Computed values

Formula  Symmetry  Functional  Bulk modulus B0 [GPa]  measured
MgYPt2  Fm-3m  DFT (PBEsol)  122  -
intermetallic AlTiZnGa  #47  hybrid DFT (HSE06)  115  -
Si₃CO₈  #5  SevenNet-0 (machine-learned potential)  57  -
intermetallic Mg₄CuGa  #97  DFT (LDA)  63  -
Y₂VSbO₈  #119  DFT (PBEsol)  133  -
Mg3PdGa2Al3  P-62m  hybrid DFT (HSE06)  73  -
CrVO4-type InPO₄  #63  DFT (PBEsol)  94  bulk modulus 97 GPa (powder, synchrotron XRD in a diamond anvil cell)
In₅AlSb₃As₃  #156  PET-OMat-S (machine-learned potential)  42  -
titanium niobium silicide TiNbSi₄  #2  MACE-MPA-0 (machine-learned potential)  163  -
SrMg5  P6/mmm  PET-OMat-S (machine-learned potential)  29  -
Sn₂Ge₂Te₅Se₃  #1  PET-MAD-S 1.6 (machine-learned potential)  21  -
Ba₅N₂S₂  #12  hybrid DFT (HSE06)  40  -
aluminum tin oxide Al₂Sn₄O₁₁  #2  HSE06+D3(BJ)  163  -
strontium palladium selenide Sr₂PdSe  #166  MACE-MPA-0 (machine-learned potential)  34  -
intermetallic SrAl₂Y  #225  PET-OMat-S (machine-learned potential)  44  -
rubidium tin indium chloride RbSnInCl₆  #149  DFT (r2SCAN)  14  -